First-principles data

| Crystal | Symmetry | System | Functional | Remark | Result | lab value |
|---|---|---|---|---|---|---|
| gadolinium iridium boride GdIr$_3$B$_2$ | P6/mmm | - | DFT (r2SCAN) | - | permittivity at 633 nm (ε1) 8.3; permittivity at 633 nm (ε2) 20 | - |
| cadmium diarsenide | P4$_1$2$_1$2 | - | r²SCAN+rVV10 shifted to the HSE06 gap | - | computed onset above band gap 0.14 eV; onset of direct absorption at 10 per μm 2.04 eV; direct absorption at 589 nm 15 per μm; efficiency of an ideal solar cell 0.5 μm thick by direct absorption 26.6 % | - |
| La1 Pd1 Rh1 Sb1 Sn1 | P4/nmm | - | DFT (r2SCAN) | - | electrons per atom (filled shells, La 5d) 2.1; band centre from the Fermi level (filled shells, La 5d) -2.24 eV; electrons per atom (filled shells, La 4f) 0.2; band centre from the Fermi level (filled shells, La 4f) -1.68 eV; electrons per atom (filled shells, Rh 4d) 8.5; band centre from the Fermi level (filled shells, Rh 4d) -2.44 eV | - |
| Cs2 N4 Ni1 O12 | P$\bar{1}$ | - | r²SCAN+U shifted to the HSE06 gap | - | refractive index at long wavelengths 1.60; electronic permittivity 2.56; refractive index at 589 nm 1.62; birefringence at long wavelengths 0.088; birefringence at 589 nm 0.093; Abbe number 40 | - |
| Y3Zn3Si2 | Cmcm | - | DFT (r2SCAN) | - | shear modulus 53.1 GPa; Young's modulus 131 GPa; Poisson ratio 0.23; density 5.17 g/cm³; hydrostatic bulk modulus 80.0 GPa; universal anisotropy index 0.14 | - |
| Cr1 O7 Sb1 Sr3 | I4mm | Mössbauer hyperfine parameters of 121Sb | DFT (r2SCAN) | - | isomer shift against InSb (Sb) 8.46 mm/s; quadrupole coupling (Sb) 7.85 mm/s; field gradient Vzz (Sb) -17.9 ×10²¹ V/m²; field gradient's asymmetry (Sb) 0.00 | - |
| titanium sulfide Ti$_{13}$S$_{24}$ | P$\bar{1}$ | - | hybrid DFT (HSE06) | - | computed band gap 0.00 eV | - |
| RuRh$_4$Pt$_5$ intermetallic | P4/mmm | - | DFT (r2SCAN) | metallic, and in good metals electrons carry most of the heat | bulk over shear modulus 2.18; longitudinal sound speed 4.97 km/s; transverse sound speed 2.65 km/s; mean sound speed 2.96 km/s; Debye temperature 361 K; minimum lattice thermal conductivity 0.96 W/(m K) | - |
| potassium strontium actinium selenide KSr$_2$AcSe$_4$ | P2/m | - | r²SCAN+SOC | - | valence split off energy 0.32 eV; valence spin splitting 0.00 meV; valence spin splitting coefficient α 0.00 eV Å; conduction spin splitting 0.00 meV; conduction spin splitting coefficient α 0.00 eV Å | - |
| K3NpO4(OH)2 | Pccn | - | DFT (r2SCAN) | - | elastic constant (C11) 67.8 GPa; elastic constant (C12) 24.3 GPa; elastic constant (C13) 16.7 GPa; elastic constant (C22) 74.8 GPa; elastic constant (C23) 19.2 GPa; elastic constant (C33) 60.7 GPa | - |
| CH$_3$NH$_3$AsO$_2$·H$_2$O | P2$_1$ | - | r²SCAN+rVV10 | - | elastic constant (C46) -2.4 GPa | - |
| barium antimonide Ba$_5$Sb$_4$ | Cmce | - | r²SCAN+rVV10 | - | computed least direct gap 0.81 eV; computed band gap with spin-orbit coupling 0.43 eV | - |
| Y3P2Se | P-3m1 | - | DFT (r2SCAN) | - | mean Bader charge (Y) 1.81 e; mean Bader charge (P) -1.98 e; mean Bader charge (Se) -1.48 e | - |
| calcium magnesium boride CaMgB$_{14}$ | Imma | - | DFT (r2SCAN) | - | elastic constant (C11) 507 GPa; elastic constant (C12) 53.5 GPa; elastic constant (C13) 57.3 GPa; elastic constant (C22) 398 GPa; elastic constant (C23) 47.8 GPa; elastic constant (C33) 491 GPa | - |
| Ce1 La1 O2 Te1 | I4mm | - | hybrid DFT (HSE06) | - | computed least direct gap 2.94 eV | - |
| lanthanum rhodium palladium antimonide La$_2$RhPd$_3$Sb$_4$ | P$\bar{4}$m2 | - | DFT (r2SCAN) | - | computed band gap with spin-orbit coupling 0.00 eV | - |
| SrMgPdSi2 | I-4m2 | - | DFT (r2SCAN) | - | absorption of a small sphere in water (400 to 700 nm) 17 μm²/μm³; absorption of a small sphere in water (700 to 1350 nm) 11 μm²/μm³ | - |
| lithium actinium titanium oxide LiAc$_3$Ti$_2$O$_9$ | P$\bar{3}$m1 | - | DFT (r2SCAN) | - | volume 12.5 Å³ per atom | - |
| HfZrCTe | P-3m1 | - | DFT (r2SCAN) | - | formation energy -0.99 eV per atom | - |
| SrPt6P2 | Pa-3 | - | DFT (r2SCAN) | - | mean Bader basin volume (Sr) 16.7 Å³; mean Bader basin volume (Pt) 18.9 Å³; mean Bader basin volume (P) 12.3 Å³ | - |
| strontium niobium oxynitride | Ima2 | - | hybrid DFT (HSE06) | - | computed band gap 1.37 eV | SrNbO2N (alloy, I4/mcm): band gap = 1.9 eV (optical absorption edge) |
| Sb1 Se1 U1 | P4/nmm | - | r²SCAN+rVV10 | - | plasma frequency 4.05 eV; rms Fermi velocity 5.25 ×10⁵ m/s; resistivity times mean free path 27.0 ×10⁻¹⁶ Ω m²; lowest plasma frequency 0.56 eV; highest plasma frequency 4.94 eV; resistivity times mean free path along best axis 18.8 ×10⁻¹⁶ Ω m² | - |
| cadmium thallium antimonide CdTlSb | Pnma | - | r²SCAN+rVV10 | - | band centre from the Fermi level (filled shells, Sb 5s) -9.17 eV; electrons per atom (filled shells, Sb 5p) 4.0; band centre from the Fermi level (filled shells, Sb 5p) -2.43 eV | - |
| cesium lithium technetium bromide CsLiTcBr$_6$ | P312 | - | r²SCAN+rVV10 | - | nearest neighbours (Tc–Br) 2.52 Å; nearest neighbours (Li–Br) 2.68 Å; nearest neighbours (Cs–Br) 3.56 Å | - |